We ran r2SCAN+U on ClF2Mo (#141) and found that its energetic preference for ferromagnetism over the lowest-lying alternative ordering is -33 meV per magnetic atom.

When Cs2P3 (#167) (gap: HSE06) is calculated with the Bethe-Salpeter equation (on r2SCAN's bands), the BSE binding energy of the lowest singlet exciton is 0.462 eV and the singlet–triplet exchange splitting of the lowest exciton is 616.9 meV.

We ran GGA-PBEsol on Hf2ReMn (Fm-3m) and found that its largest atomic magnetic moment is 1.12 μ_B, its μ0M is 0.00 T, its absolute DOS spin polarization at EF is 0.0 % and its energetic preference for ferromagnetism over the lowest-lying alternative ordering is -6 meV per magnetic atom.

When AuInZr (#216) is calculated with GGA-PBE, the calculated bandgap energy is 0.46 eV.

When BBeTa (#187) is calculated with r²SCAN, the average volume per atom is 9.9 A^3/atom.

We ran r2SCAN+rVV10 on Cl4I2K2Re (#139) and found that its formation energy is -1.32 eV/atom.

When Cl15Mo2W3 (#148) is calculated with r2SCAN+U+rVV10, the largest atomic magnetic moment is 2.13 μ_B and the μ0M is 0.00 T.

When NiO6PrTe (#163) is calculated with r²SCAN, the formation energy is -1.89 eV/atom.

When Ra2GdBiO6 (P4/mmm) is calculated with r²SCAN (remark: the magnetic order is undecided), the total magnetic moment per atom is 0.67 Bohr magnetons per atom.

We ran HSE on O6Pb3Ti (#146) and found that its total magnetic moment per atom is 0.00 Bohr magnetons per atom.

When Co2LuSi6Zr (#38) is calculated with r²SCAN, the total magnetic moment per atom is 0.00 Bohr magnetons per atom.

When BiSeI (Pnma) is calculated with HSE, the calculated bandgap energy is 2.19 eV. Experiment gives it an optical gap of 1.29 eV (roughly, at an unstated temperature, by diffuse reflectance, on a single crystal).